Simulation summary

ordered Ba₀.₅Sr₀.₅Hf₀.₅Ti₀.₅O₃ (space group F-43m) | DFT-PBE | cell volume per atom: 13.6 A^3/atom
CsCl-type TlBr (space group Pm-3m) | DFT-PBEsol | cell volume per atom: 30.5 A^3/atom; vs experiment: volume = 31.52 Å³/atom (diffraction)